| formula | symmetry | theory | volume [Å³/atom] | expt. |
|---|---|---|---|---|
| lead(II) zirconate (PbZrO3) | R-3 | HSE06+D3 | 16 | PbZrO3 (Pbam): volume 14.25 Å³/atom (300 K, diffraction) |
| Ca3Ni4As4 | Immm | r2SCAN | 17 | - |
| VPrGe3 | P6_3/mmc | r2SCAN | 19 | - |
| AlNiHf | P-62m | r2SCAN | 15 | - |
| TiSm3Sb5 | P6_3/mcm | r2SCAN | 26 | volume 25.49 Å³/atom (295 K, diffraction) |
| AgLi2PS4 | Pmn2_1 | r2SCAN | 20 | - |
| Ti5Al2N3 | R-3m | r2SCAN | 12 | - |
| HfFeCl6 | P-31c | HSE06+D3 | 25 | volume 25.10 Å³/atom (diffraction) |
| Mg2CdSe3 | Cc | r2SCANh | 27 | - |
| Cu2BaGeSe4 | P3_121 | r2SCAN+rVV10 | 25 | - |
| GaCuSr2 | R3m | optB86b-vdW | 32 | - |
| cubic antiperovskite Mg3AsN | - | r2SCAN | 15 | - |
| monoclinic zirconium(IV) oxide | - | r2SCAN+rVV10 | 12 | volume 11.70 Å³/atom (diffraction) |
| WLaBaKO6 | F-43m | HSE06 | 16 | - |
| In2Zn3CdAg2S8 | P1 | r2SCAN | 23 | - |
| NiNbP2 | Pnma | r2SCAN | 14 | volume 13.78 Å³/atom (diffraction) |
| IrY3O | Cmcm | r2SCAN | 20 | - |
| GdLiCl4 | I4_1/a | r2SCAN+rVV10 | 23 | volume 22.91 Å³/atom (diffraction) |
| caesium metaphosphate (CsPO3) | P2_1/c | r2SCAN+rVV10 | 18 | - |
| dipotassium chromate (K2CrO4) | Pnma | r2SCAN | 17 | volume 16.84 Å³/atom (diffraction) |
| MgAs2 | I4_122 | r2SCAN | 24 | - |
| Co8NbHf2Sc | R3m | PBEsol | 13 | - |
| TiIn2F6 | P-3m1 | HSE06+D3 | 19 | - |
| germanous oxide (GeO) | P2_12_12_1 | r2SCAN | 16 | - |